First-principles data

Q: What does r²SCAN give for ReSTe in F-43m?
A: The average volume per atom is 21.7 Å³ per atom.
In experiments on ReSTe (F-43m), the volume is 21.19 Å³/atom (diffraction).

Q: What does GGA-PBEsol give for InAlAs2 in P3m1?
A: The average volume per atom is 25.5 Å³ per atom.

Q: What does rev-vdW-DF2 give for InTeI in P21/c?
A: The average volume per atom is 37.3 Å³ per atom.
Experimentally, it has a volume of 38.96 Å³/atom (diffraction).

Q: What does DFT-LDA give for MnFePtNi in P4mm?
A: The average volume per atom is 11.9 Å³ per atom.

Task: estimate the AM05 result for ordered GeSe$_{0.5}$Te$_{0.5}$ in P4/mmm.
Answer: average volume per atom 23.8 Å³ per atom

Task: estimate the SevenNet-l3i5+D3(BJ) (machine-learned potential) result for ordered Ba$_{0.5}$Sr$_{0.5}$Zr$_{0.5}$Hf$_{0.5}$O$_{3}$ in Pmmm (under 2.5 GPa pressure).
Answer: average volume per atom 14.3 Å³ per atom

Q: What does GGA-PBEsol give for Fe$_{3}$P in I-4 (+1% axial strain in the [001] direction)?
A: The average volume per atom is 10.7 Å³ per atom.

Task: estimate the Stillinger-Weber (force field) result for ordered Cd$_{0.5}$Zn$_{0.5}$S$_{0.5}$Se$_{0.5}$ in P3m1 (under 2 GPa pressure).
Answer: average volume per atom 23.0 Å³ per atom

Task: estimate the r²SCAN result for AlCu in P-1 (+2% axial strain in the [001] direction).
Answer: average volume per atom 13.8 Å³ per atom
Experimentally, unstrained AlCu (C2/m) has a volume of 14.03 Å³/atom (diffraction).

Q: What does GGA-PBE give for wurtzite AlP?
A: The average volume per atom is 20.9 Å³ per atom.

Task: estimate the GGA-PBEsol result for CuGaSe2 in I41/amd.
Answer: average volume per atom 17.8 Å³ per atom
Measurements on CuGaSe2 (I-42d) find a volume of 21.76 Å³/atom (293 K, diffraction).

Q: What does MACE-MPA-0 (machine-learned potential) give for Sr$_{2}$TiNbO$_{6}$ in P4/mmm (+0.75% equibiaxial strain in (001))?
A: The average volume per atom is 13.1 Å³ per atom.